Simulation summary

MnP₄ (manganese tetraphosphide) (Cc) by r2SCAN => G-modulus 127 GPa, elastic modulus (E) 294 GPa
Pt₂LuSi (Pnma) by PBEsol => G-modulus 71 GPa, elastic modulus (E) 188 GPa
diopside (calcium magnesium disilicate) by r²SCAN+U => G-modulus 74 GPa, elastic modulus (E) 182 GPa [observed: shear modulus = 73 GPa (powder, ultrasonic interferometry), Young's modulus = 160.3 GPa (diopside)]
Ta2Cu (P4/nmm) by r2SCAN => G-modulus 67 GPa, elastic modulus (E) 180 GPa
InTe2 (P-3m1) by r2SCAN => G-modulus 12 GPa, elastic modulus (E) 34 GPa
SnZnCu₂Te₂S₂ (C2) by r²SCAN+rVV10 => G-modulus 27 GPa, elastic modulus (E) 72 GPa
Ti4CN (Imma) by PBEsol => G-modulus 52 GPa, elastic modulus (E) 140 GPa
MoSc (P4/nmm) by r²SCAN+rVV10 => G-modulus 56 GPa, elastic modulus (E) 143 GPa
RaV4O8 (C2/m) by r²SCAN+U => G-modulus 33 GPa, elastic modulus (E) 86 GPa
wolframite-type ScTaO4 (P2/c) by r²SCAN+rVV10 => G-modulus 79 GPa, elastic modulus (E) 209 GPa
La₄B₆O₁₅ (C2/c) by LDA => G-modulus 77 GPa, elastic modulus (E) 199 GPa
YLa₃O (Pm-3m) by r²SCAN+rVV10 => G-modulus 30 GPa, elastic modulus (E) 76 GPa
rocksalt indium(II) selenide (Fm-3m) by r2SCAN => G-modulus 13 GPa, elastic modulus (E) 36 GPa
NbIn15As16 (I-43m) by r²SCAN+rVV10 => G-modulus 27 GPa, elastic modulus (E) 71 GPa
Pt₉Zr₂Hf (P4/mmm) by r2SCAN => G-modulus 114 GPa, elastic modulus (E) 296 GPa
Zr3NiGa3 (C2/m) by r2SCAN => G-modulus 71 GPa, elastic modulus (E) 181 GPa